Calculated properties

compound	symmetry	case	theory	remark	magnetic moment [Bohr magnetons per atom]	experiment
TaMoIn6	P4/mmm	+1.5% biaxial strain in the (100) plane, other dimensions held	DFT-PBE	-	0.13	-
L12 Ni3Pd	Pm-3m, #221	-	WC	-	0.60	Ni0.75Pd0.25 (alloy, Fm-3m): saturation moment per atom 0.59 μB
chromium nitride CrN	I4/mmm, #139	+2.4% biaxial strain in the (001) plane	DFT-r2SCAN	-	0.00	-
mercury chromium sulfide HgCr2S4	Fd-3m, #227	+0.5% uniaxial strain along [001]	DFT-PBEsol	-	0.85	unstrained HgCr2S4 (spinel, Fd-3m): saturation moment per atom 0.757 μB (4 K)
Ge2In6O9V	I4/mmm, #139	-	PBE+U	-	0.17	-
Cu3Au-type MnPt3	-	-	DFT-PBEsol	-	1.05	saturation moment per atom 1.01 μB (Cu3Au type, 0 K, ordered state)
Ba2CeMoS6	P4/mmm	-	DFT-PBE	-	0.14	-
CoAg	P-6m2	-3.6% uniaxial strain along [1-100], other dimensions held	DFT-PBEsol	-	0.84	-
Mn3Cu3ZnAl5 intermetallic	P4mm, #99	-	WC	-	0.53	-
potassium sodium molybdenum fluoride K2NaMoF6	Fm-3m, #225	-	WC	-	0.30	-
manganese antimonide Mn2Sb	P4/nmm, #129	spins ferromagnetic	DFT-PBEsol	-	1.73	Mn2Sb (P4/nmm): saturation moment per atom 0.624 μB
Tb3Al	Pm-3m	-2% uniaxial strain along [111]	rSCAN	-	4.94	-
Cr2Li3O6Sb	C2/m, #12	-	PBE+U	-	0.00	-
hafnium chromium ruthenium boride Hf5CrRu10B4	P4/m, #83	-	DFT-PBE	-	0.00	-
barium ruthenium tin oxide Ba2RuSnO6	P4/mmm, #123	+1% biaxial strain in the (001) plane	DFT-PBE	doubtful: the run may have ended in a false, metastable or unconverged electronic or spin state	0.00	-
CeLaSb2Te2	P4mm, #99	-1.5% uniaxial strain along [100]	DFT-PBEsol	-	0.10	-
rubidium nickel rhodium fluoride RbNiRhF6	Imma, #74	-	DFT-r2SCAN	-	0.00	-
cubic CaO3Ru	-	-	DFT-PBEsol	-	0.31	-
MgMnOS	Cm, #8	-	DFT-PBEsol	-	0.00	-
cadmium iron oxide CdFeO2	P4/mmm, #123	at 3 GPa	DFT-PBEsol	-	0.79	-
calcium vanadium sulfide CaVS3	P4mm, #99	spins alternating (100) planes	DFT (LDA)	-	0.00	-
lead titanium niobium oxide PbTi2NbO6	R32, #155	-	DFT-PBE	-	0.09	-
AsBrCrLi	P3m1, #156	on the lattice of LiCrAsI	DFT-PBE	-	0.75	-
MnFe2Co4Ni5 intermetallic	Pmmm, #47	+2.4% uniaxial strain along [001]	vdW-DF	-	1.38	-